DFT results

## TmTl2CsCl6 (R3)
hybrid DFT (HSE06) results
remark: 4f levels left out
calculated band gap with spin-orbit coupling: 4.84 eV
calculated least direct gap with spin-orbit coupling: 4.97 eV

## K3Y2NpTe6 (C2/m)
r²SCAN+rVV10 results
calculated band gap with spin-orbit coupling: 0.74 eV

## BiHoRb2Se4 (P2/m)
hybrid DFT (HSE06) results
remark: 4f levels left out
calculated band gap with spin-orbit coupling: 1.92 eV
calculated least direct gap with spin-orbit coupling: 2.02 eV

## PuTb2Ca3N6 (C2/m)
DFT (r2SCAN) results
remark: 4f levels left out
calculated band gap with spin-orbit coupling: 0.28 eV

## RbPbTmCl6 (P312)
hybrid DFT (HSE06) results
remark: 4f levels left out
calculated band gap with spin-orbit coupling: 4.63 eV
calculated least direct gap with spin-orbit coupling: 4.64 eV

## TbBiBr6 (C2)
hybrid DFT (HSE06) results
remark: 4f levels left out
calculated band gap with spin-orbit coupling: 3.25 eV
calculated least direct gap with spin-orbit coupling: 3.32 eV

## PuAc3K3Se8 (R-3m)
r²SCAN+rVV10 results
calculated band gap with spin-orbit coupling: 0.67 eV

## Np3YRb4S8 (R-3m)
r²SCAN+rVV10 results
calculated band gap with spin-orbit coupling: 0.35 eV

## Ga2Te5 (Cc)
r²SCAN+rVV10 results
calculated band gap with spin-orbit coupling: 0.84 eV
calculated least direct gap with spin-orbit coupling: 0.88 eV
lab value: Ga2Te5 (I4/m): smallest direct gap = 1.36 eV (film, optical absorption corrected for scattering)

## BiTb2Na3S6 (C2/m)
DFT (r2SCAN) results
remark: 4f levels left out
calculated band gap with spin-orbit coupling: 2.65 eV
calculated least direct gap with spin-orbit coupling: 2.70 eV

## PuNp2S6 (Immm)
DFT (r2SCAN) results
calculated band gap with spin-orbit coupling: 0.34 eV

## Rb4NpPu3S8 (R-3m)
r²SCAN+rVV10 results
calculated band gap with spin-orbit coupling: 0.52 eV